At the r²SCAN level, copper indium selenide (CuInSe2) (R-3m) shows a heat of formation of -0.4 eV per atom. When CuInSe2 (I-42d) is measured, the formation enthalpy is -200 kJ/mol.

At the r²SCAN+rVV10 level, Zr2Al3 (Cmcm) shows a heat of formation of -0.5 eV per atom. Experimentally, Zr2Al3 (orthorhombic Zr2Al3 type (oF40), Fdd2) has a formation enthalpy of -298 kJ/mol (298 K, solution calorimetry in liquid Al).

At the SCAN+rVV10 level, ordered Cd0.4Zn0.6Te (I-4m2) (remark: doubtful: it includes the strain energy of another functional's geometry) shows a heat of formation of -0.4 eV per atom.

At the optB88-vdW level, IrAlF6 (R-3) (remark: doubtful: it includes the strain energy of another functional's geometry) shows a heat of formation of -2.6 eV per atom.